1. beta-Ta₂N, without spin polarization: r²SCAN volume 13.3 Å³/atom
2. Ho6WO12 [R-3]: r²SCAN volume 13.2 Å³/atom [measured: volume = 13.48 Å³/atom (diffraction)]
3. CuZn2GaS4 [I-42m]: r²SCAN volume 19.1 Å³/atom [measured: volume = 19.03 Å³/atom (299 K, diffraction)]
4. triclinic Cu₂MgP₂O₈ [P1]: r²SCAN+U+rVV10 volume 10.8 Å³/atom
5. tetragonal SrGeO₄H₂ [I4̄2d]: HSE volume 11.3 Å³/atom
6. hexagonal Bi₂Sr₃Na₃P [P6̄2m]: r²SCAN+rVV10 volume 30.4 Å³/atom
7. trigonal Hf₈F [P3̄m1], without spin polarization: r²SCAN volume 20.5 Å³/atom
8. tetragonal SnRh₄La₂Sb₃ [P4mm]: r²SCAN volume 21.9 Å³/atom
9. orthorhombic Zn₃CdO₄ [Pmn2₁]: HSE volume 12.9 Å³/atom
10. rhombohedral Lu₄Ba₃O₉ [R32]: r²SCAN volume 16.2 Å³/atom [measured: Lu4Ba3O9 (R3): volume = 16.24 Å³/atom (diffraction)]
11. YBi7Si8O28 [C2]: r²SCANh volume 13.7 Å³/atom
12. rhombohedral Zr₅C₃As₂ [R3̄m]: r²SCAN volume 15.8 Å³/atom